Computed values

ordered Si0.5Ge0.5 (Pm, no. 6) / hybrid DFT (HSE06) / calculated band gap: 1.1 eV; vs measured: Si0.5Ge0.5 (alloy, amorphous): optical gap 1.43 eV (film, hydrogenated a-Si,Ge:H, about 50 at.% Ge, magnetron sputtered, Tauc plot)
W6C5 (C2/m, no. 12), (010) facet, 9.1-Å-thick slab / DFT (PBEsol) / calculated band gap: 0.0 eV
3R-WS2 (R3m, no. 160), 2D sheet, 1 layer thick / DFT (PBEsol) / calculated band gap: 1.9 eV; vs measured: WS2 (R3m): band gap 2.56 eV (film, 1 layer, UPS and inverse photoemission)
Hg2SeTe (P3m1), (11-20) surface, 4.6 Å film / DFT (PBE) / calculated band gap: 1.5 eV
YSc4N5 (Immm), (010) surface, 6.9 Å film / revTPSS / calculated band gap: 0.2 eV
CdZnSe2 (P-4m2) / revPBE / calculated band gap: 1.0 eV; vs measured: CdZnSe2 (alloy, F-43m): band gap 2.1 eV (experimental value quoted from Adachi's 2009 compilation)
L10 AuCu / DFT (r2SCAN) / calculated band gap: 0.0 eV
MgSiO3 (C2/m, no. 12) / HSE06@PBE / calculated band gap: 6.5 eV; vs measured: MgSiO3 (enstatite, Pbca): band gap 8.8 eV (300 K, normal-incidence specular reflectance)
chalcopyrite ZnSnSb2 / DFT (r2SCAN) / calculated band gap: 0.2 eV; vs measured: band gap 0.4 eV (chalcopyrite, 298 K)
Fe2CoNi (Pmma), (100) surface, 3.5 Å film / DFT (PBEsol) / calculated band gap: 0.0 eV
rutile GeO2 (P4_2/mnm, no. 136) / DFT-LDA / calculated band gap: 1.5 eV; vs measured: optical gap 5.35 eV (rutile, direct-allowed transition)
rock salt CsBr, (001) facet, 3.6-Å-thick slab / DFT (r2SCAN) / calculated band gap: 4.9 eV; vs measured: bulk CsBr (Pm-3m): band gap 7.3 eV
ZrSSe (P3m1, no. 156), 2D sheet, 1 layer thick / HSE06@PBE / calculated band gap: 1.5 eV; vs measured: bulk ZrSSe (alloy, P-3m1): band gap 1.32 eV (optical absorption)
LiCuClBr (P3m1, no. 156), (11-20) facet, 5.8-Å-thick slab / WC / calculated band gap: 2.4 eV
HfPtSi2 (Pmc2_1, no. 26), (010) facet, 20.4-Å-thick slab / DFT (r2SCAN) / calculated band gap: 0.0 eV
CdAs (Pbca, no. 61) / HSE06@PBE / calculated band gap: 0.6 eV
Al2GeSiO7 (Cm, no. 8) / PBE0@PBE / calculated band gap: 6.5 eV
Co2CSe (Pmn2_1, no. 31), (100) facet, 8.3-Å-thick slab / AM05 / calculated band gap: 0.0 eV
ScAgGe, (10-10)-oriented slab, film thickness ~8 Å, plane indexed on the ordered lattice / DFT-LDA / calculated band gap: 0.0 eV
ordered HgTe0.25Se0.75 (P-43m, no. 215) / hybrid DFT (HSE06) / calculated band gap: 0.0 eV
ZrVS4 (Pc, no. 7) / DFT (PBEsol) / calculated band gap: 0.0 eV
TaAsP (C2/m), (110) surface, 12.3 Å film / r2SCAN+rVV10 / calculated band gap: 0.0 eV
Nb4CN2 (I4/mmm, no. 139), (100) facet, 6.6-Å-thick slab / DFT (r2SCAN) / calculated band gap: 0.0 eV
VOCl (Pmmn, no. 59), 2D sheet, 2-layer / r2SCAN+rVV10 (remark: doubtful: the gap is so narrow that the bands may be crossed or inverted) / calculated band gap: 0.1 eV; vs measured: bulk VOCl (orthorhombic layered oxyhalide (FeOCl type), Pmmn): band gap 2.0 eV (optical absorption)
beta-GaS (P6_3/mmc, no. 194), 2D sheet, 3-layer / r2SCAN+D3(BJ) / calculated band gap: 2.2 eV; vs measured: GaS (2H hexagonal, P63/mmc): band gap 2.7 eV (few layers, 5 layers, spectroscopic imaging ellipsometry)
hexagonal Na3Bi (P6_3/mmc, no. 194), (0001) facet, 14.0-Å-thick slab / DFT (PBEsol) / calculated band gap: 0.0 eV; vs measured: Na3Bi (6-layer polytype, P63/mmc): band gap 0.07 eV (film, 4 layers, 4.5 K, scanning tunnelling spectroscopy)
BiSbTe3 (P2/m, no. 10), 2D sheet, 2-layer / PBE+D3(BJ) / calculated band gap: 0.5 eV
MnP-type PdGe (Pnma, no. 62), (010) facet, 7.0-Å-thick slab / DFT (r2SCAN) / calculated band gap: 0.0 eV
1T-TiTe2, 2D sheet, 5-layer / r2SCAN+D3(BJ)-ATM+SOC / calculated band gap: 0.0 eV; vs measured: bulk TiTe2 (P-3m1): band gap 0 eV (metallic, no gap)
Al2NP (P3m1, no. 156), (11-20) facet, 5.2-Å-thick slab / hybrid DFT (HSE06) / calculated band gap: 2.3 eV
Zr2N (P4_2/mnm, no. 136), (001) facet, 8.2-Å-thick slab / vdW-DF-cx / calculated band gap: 0.0 eV
BiSb3Se2Te4 (Cm), sheet, 2 layers / DFT-LDA / calculated band gap: 0.3 eV